We ran DFT (PBEsol) on ReFe₂Si in Fm-3m and found that its calculated band gap is 0.00 eV.
We ran PET-OMAD-S (machine-learned potential) on SrIr₂Si₂ in I4/mmm ([100] axis strained uniaxially by +3%) and found that its total energy per atom referenced to zero strain is 9.946 meV/atom and its stress along the uniaxial loading direction (positive for tension) is 6.110 GPa.
We ran BLYP on MgTaAg₆ in P4/mmm (lattice fixed to that of MgTaPd₆) and found that its D(E) averaged from about 0.2 eV below to about 0.2 eV above E_F is 0.684 states/eV per atom.
We ran OFR2 on K₂FeRuO₆ in R3m ([0001] axis strained uniaxially by -1%) and found that its D(E) averaged from about 0.2 eV below to about 0.2 eV above E_F is 0.270 states/eV per atom, its spin polarization near E_F is -11.76 % and its maximum atom-resolved spin moment is 1.356 Bohr magnetons.
When MgPb₄S₅ in R-3m is calculated with PET-MAD-S 1.6 (machine-learned potential), the atomic volume is 24.9 Å3/atom.
When LaNiAs₂ in P4/nmm is calculated with MS2 (remark: doubtful: it includes the strain energy of another functional's geometry), the formation energy from the elements is -0.96 eV per atom.
When Hf₃GeO₈ in I-42m is calculated with SevenNet-l3i5+D3(BJ) (machine-learned potential), the bulk modulus B is 217 GPa.
We ran r2SCAN+D3(BJ) on C₂HgN₂Se₂ in C2/m and found that its hole effective mass m_h* harmonically averaged over directions is 0.981 m_0.
We ran r2SCAN meta-GGA on Ge₃Pb₂C₃ in P-6m2 and found that its D(E) averaged from about 0.2 eV below to about 0.2 eV above E_F is 0.415 states/eV per atom.
When Ta2Nb4FeIr in Pm is calculated with N12, the D(E) averaged from about 0.2 eV below to about 0.2 eV above E_F is 0.689 states/eV per atom.
We ran HSE06 hybrid DFT on BaCa₃Ni₆Cu₂ in R3m and found that its calculated band gap is 0.00 eV.
We ran r2SCAN+D3(BJ)+SOC on CBrN in R3m and found that its formation energy from the elements is 0.38 eV per atom. Experimentally, CBrN (Pmmn) has a formation enthalpy of 33.58 kcal/mol, or 0.4854 eV/atom (298 K).
We ran HSE06 hybrid DFT on W₃Co₃Al₂ in R32 and found that its calculated band gap is 0.00 eV.
We ran DFT (PBEsol) on TiFePd₂ in I4/mmm and found that its polycrystalline longitudinal elastic wave velocity v_l is 5.719 km s⁻¹, its v_t (polycrystal) is 3.072 km s⁻¹ and its elastic-constant Debye temperature T_D is 425.2 K.
When MnNiZn₆ in I4/mmm (at a pressure of 12 GPa) is calculated with OFR2, the net magnetization is 0.00 μB per atom.
We ran r2SCAN meta-GGA on ordered In₀.₆Al₀.₄P in C2/m and found that its atomic volume is 18.9 Å3/atom.
When Zr2PdCu in P4/mmm is calculated with DFT (PBEsol), the atomic volume is 17.4 Å3/atom.
When Al₂SiO₅ in Cmcm is calculated with r2SCAN meta-GGA, the v_t (polycrystal) is 5.934 km s⁻¹ and the elastic-constant Debye temperature T_D is 938.3 K. Experiment gives Al2SiO5 (Pnma) a Debye temperature of 900 K (calorimetric, adiabatic calorimetry below about 20 K). Experiment gives Al2SiO5 (Pnnm) a transverse speed of sound of 5.65 km/s (Voigt average of Brillouin elastic constants of Vaughan and Weidner).
When PtCo₃Al₄ in Im-3m is calculated with MACE-MPA-0 (machine-learned potential), the atomic volume is 12.4 Å3/atom.
We ran r2SCAN meta-GGA on Mn₂FeRh₂CoAl₂ in P-4m2 and found that its net magnetization is 1.40 μB per atom.
When InAl2GaSb3As in Pm (-1% biaxial strain in the (001) plane) is calculated with r2SCAN meta-GGA, the atomic volume is 28.6 Å3/atom.
When NiZn₂Cu₅ in Pmmm is calculated with PET-OMat-S (machine-learned potential), the bulk modulus B is 135 GPa.
When Zn2Ga2S5 in P63/mmc is calculated with MS-B86bl, the calculated direct gap E_g,dir is 1.382 eV.
We ran r2SCAN meta-GGA on MnPd₁₁ in Immm (opposite spins on successive (110) layers) (remark: doubtful: it includes the strain energy of another functional's geometry) and found that its E − E_FM (FM-initialized reference) is 73.67 meV per Mn atom.